With MS-PBEl, we obtain for orthorhombic Bi6Ca4O13 (Amm2) a calculated smallest direct gap of 1.966 eV. As measured, Bi6Ca4O13 (Amm2) has a band gap of 2.82 eV (powder, diffuse reflectance).
Calculations on cubic BiHfNi (F-43m) (biaxial ε∥ = -3%, (110) plane) with DFT-r2SCAN yield a density of states within about 0.2 eV of the Fermi level of 0.534 states/eV per atom, a mean Fermi velocity of 5.038 10⁵ m/s, an energy relative to the unstrained cell of 19.07 meV/atom and a mean in-plane stress, positive in tension of -5.487 GPa.
Calculations on cubic CuHf3N4 (Pm-3m) with HSE12s yield a Poisson's ratio (Hill average) of 0.261, a longitudinal speed of sound in a polycrystal of 6.254 km/s, a transverse speed of sound in a polycrystal of 3.559 km/s and an elastic Debye temperature of 526.6 K.
With r²SCAN+rVV10, we obtain for trigonal SSe5Ti2Zr (P3m1) a density of states within about 0.2 eV of the Fermi level of 0.143 states/eV per atom.
With DFT-PBEsol, we obtain for trigonal Ga2SrYZn2 (P-3m1) a density of states within about 0.2 eV of the Fermi level of 0.397 states/eV per atom, a shear modulus (Hill average) of 42.05 GPa, a Young's modulus (Hill average) of 101.3 GPa, an elastic constant C11 of 146.8 GPa, an elastic constant C12 of 24.47 GPa and an elastic constant C13 of 28.94 GPa.
With DFT-PBEsol, we obtain for hexagonal AsBaLi (P6_3/mmc) (remark: without LO-TO splitting) a top optical phonon of 345 cm⁻¹.
Calculations on RbMgAsBr6 (P312) with DFT-HSE06 yield a volume of 36 Å³ per atom.
Calculations on orthorhombic Ga2InSb3 (Pmm2) with PET-MAD-S 1.6 (machine-learned potential) yield a lowest optical phonon at the zone centre (negative if imaginary) of 37.85 cm⁻¹, a mean lattice thermal conductivity at 300 K of 13.23 W/(m K) and a mean lattice thermal conductivity at 300 K with a single isotope of each element of 13.34 W/(m K).
With PET-MAD-S 1.6 (machine-learned potential), we obtain for orthorhombic AsBaF (Cmcm) a shear modulus (Hill average) of 22.48 GPa, a Young's modulus (Hill average) of 57.90 GPa, a Poisson's ratio (Hill average) of 0.288, a longitudinal speed of sound in a polycrystal of 3.753 km/s, a transverse speed of sound in a polycrystal of 2.049 km/s and an elastic Debye temperature of 236.2 K.
With DFT-HSE06, we obtain for tetragonal AuGaS2 (I-42d) an energy of formation of -0.5 eV per atom.
With DFT-PBEsol, we obtain for InAl6N7 (R3m) (-0.5% uniaxial strain along [0001]) a lowest optical phonon at the zone centre (negative if imaginary) of 65.73 cm⁻¹, a mean electronic relative permittivity of 5.096 and a long-wavelength refractive index (mean over directions) of 2.257.
Calculations on hexagonal Ga2GeRb2Si (P-6m2) (biaxial ε∥ = +1%, (0001) plane) with DFT (LDA) yield an energy relative to the unstrained cell of 2.295 meV/atom and a mean in-plane stress, positive in tension of 1.265 GPa.
With OFR2, we obtain for RuPtCuAl (Pmmm) a volume of 13 Å³ per atom.
With DFT-HSE06, we obtain for LaTaO4 (I41/amd) (remark: without LO-TO splitting) a top optical phonon of 914 cm⁻¹. Experiment gives LaTaO4 (P21/c) a highest zone-centre phonon of 832 cm⁻¹ (polycrystal, 97.5% dense, infrared reflectivity fit).
With DFT-PBEsol, we obtain for 4H-SZn (7.5 GPa) a lowest optical phonon at the zone centre (negative if imaginary) of 44.19 cm⁻¹, a mean lattice thermal conductivity at 300 K of 30.33 W/(m K), a lattice thermal conductivity across the c axis at 300 K of 31.04 W/(m K), a lattice thermal conductivity along the c axis at 300 K of 28.92 W/(m K) and a mean lattice thermal conductivity at 300 K with a single isotope of each element of 35.01 W/(m K). In the lab, SZn (F-43m) at ambient pressure shows a thermal conductivity of 27 W/(m K) (300 K). In the lab, SZn (phase not stated) at ambient pressure shows a thermal conductivity of 0.27 W/(cm K) (300 K, pulse method). In the lab, SZn (wurtzite, P63mc) at ambient pressure shows a thermal conductivity of 27 W/(m K) (in the basal plane).
With DFT-HSE06, we obtain for trigonal GePTl (P3m1) an elastic constant C33 of 133.8 GPa, an elastic constant C44 of 32.25 GPa, a Poisson's ratio (Hill average) of 0.246, a longitudinal speed of sound in a polycrystal of 4.039 km/s, a transverse speed of sound in a polycrystal of 2.346 km/s and an elastic Debye temperature of 262.0 K.